Crystal	Symmetry	Case	Method	Remark	Result	expt.
NiCd₆	R3̄m	-	PET-OMat-S (machine-learned potential)	-	volume 20.0 Å^3/atom	-
Ga₆AlSb₆As	R3m	at 2 GPa	r²SCAN	-	a-axis length 4.254 Å; unit-cell edge length c 72.90 Å; ρ_calc 5.454 g cm⁻³; average distance from each atom to its closest neighbor 2.586 Å; mean bond length between the Sb site and its 4 nearest neighbours 2.618 Å	-
IrWO₄	I4₁md	+1.6% uniaxial strain along [100]	GGA-PBEsol	-	volume 11.1 Å^3/atom	-
Ag₅Pd₃Al	Imm2	+2.4% biaxial strain in the (010) plane, other dimensions held	optB88-vdW	-	average DOS within approximately ±0.2 eV of the Fermi level 0.288 states/eV per atom	-
LaYbH₂O₄	Pm	-2.4% biaxial strain in the (100) plane, other dimensions held	GGA-PBEsol	-	strong optical absorption onset E_onset at 10 μm⁻¹ 5.008 eV; R at 589 nm 12.35 %; real refractive index (589 nm) 2.084; extinction coefficient at 589 nm 0.000; real refractive index (193 nm) 2.453; extinction coefficient at 193 nm 0.867	-
Sc₂Ni₉Ga	P4/mmm	+2.4% biaxial strain in the (001) plane	r²SCAN	doubtful	volume 12.2 Å^3/atom	-
C₃H₇NO₂	P1̄	at 2 GPa	LC-ωPBE	-	calculated energy band gap 13.41 eV	-
Pt₅NiSi₆	C2/m	on the lattice of Co5NiSi6	r²SCAN	-	average DOS within approximately ±0.4 eV of the Fermi level 0.212 states/eV per atom	-
Au₈In₂Bi	P1̄	+0.8% biaxial strain in the (100) plane	r²SCAN	-	maximum first-shell bond length around gold 3.286 Å	-
HgWO4	I41/a	-	HSE	-	volume 13.2 Å^3/atom	HgWO4 (C2/c): volume = 13.47 Å³/atom (295 K, diffraction)
CrMn₂Pd	Fm3̄m	-	r²SCAN	doubtful: the cell is unstable against strain in DFT	Voigt–Reuss–Hill shear modulus 39.59 GPa; isotropic Young's modulus in the Voigt–Reuss–Hill (VRH) scheme 106.2 GPa; single-crystal elastic constant C11 133.7 GPa; single-crystal elastic constant C12 100.4 GPa; single-crystal elastic constant C44 69.77 GPa; Poisson's ratio νH in the Hill approximation 0.341	-
C8H8Br4	P21/c	at 1 GPa	r²SCAN+D3(BJ)	without LO-TO splitting	highest-frequency Γ mode without LO–TO splitting 3130 cm^-1	-
Co₆PtNi	Pmm2	-	EAM (force field)	without LO-TO splitting	highest-frequency Γ mode without LO–TO splitting 313 cm^-1	-
CuInSn	P4mm	at 4 GPa	GGA-PBEsol	-	volume 19.2 Å^3/atom	-
BaLaS2H	P4/nmm	-	WC	doubtful: the gap is so narrow that the bands may be crossed or inverted	calculated energy band gap 0.05 eV	-
Sc₄CoCu₂Ga	R3̄m	-1.2% biaxial strain in the (10-10) plane	HSE	-	average DOS within approximately ±0.2 eV of the Fermi level 0.482 states/eV per atom; strain energy Es 2.593 meV per atom; mean in-plane stress (negative in compression) -2.034 GPa	-